Calculated properties

PBE run on B8O9S3 (P1) finished: density = 0.82 g/cm³, energy above competing phases = -4 meV/atom, cohesive energy = 6.25 eV/atom
r2SCAN run on CsAuTe (Pmma) finished: electronic permittivity by r2SCAN = 5.07
r2SCAN+rVV10 run on RbIn2Cl2F5 (I4/mmm) finished: volume = 20.1 Å³/atom
r2SCAN run on Zr2Ni2In (P4_2/mnm) finished: formation energy = -0.55 eV/atom
r2SCAN run on Rb2SiH6 (Fm-3m) finished: volume = 14.8 Å³/atom
PBE run on CsCdAuS2 (Cmme) finished: density = 5.57 g/cm³, energy above competing phases = 3 meV/atom, cohesive energy = 2.87 eV/atom
r2SCAN+U run on SrCdFe2O5 (Cc) finished: formation energy = -1.95 eV/atom
HSE06 run on ZrPtGe (F-43m) finished: theoretical band gap = 1.57 eV
r2SCAN+rVV10 run on praseodymium oxytelluride (I4/mmm) finished: density = 6.78 g/cm³, energy above competing phases = -185 meV/atom
r2SCAN run on Rh5B4 (P63/mmc) finished: volume = 10.8 Å³/atom [measured: volume 10.72 Å³/atom (diffraction)]
r2SCAN run on Sr4Cu2Ti2O11 (I4/mmm) finished: largest atomic moment = 0.55 μB, magnetisation = 0.00 T, size of the spin polarisation at Fermi level = 0.0 %, lead of parallel spins over the best other order = -1 meV per magnetic atom
r2SCAN run on Ba2CoO4 (C2/m) finished: magnetic moment = 0.00 μB/atom
r2SCAN run on BiCuS2 (R-3m) finished: volume = 19.9 Å³/atom [measured: BiCuS2 (Pnma): volume 21.81 Å³/atom (diffraction)]
PBE run on La3AlO (Pm-3m) finished: volume = 25.6 Å³/atom
HSEsol run on BaSrI4 (P2_12_12_1) finished: formation energy = -1.95 eV/atom
r2SCAN+rVV10 run on LiCuS (P6_3/mmc) finished: magnetic moment = 0.00 μB/atom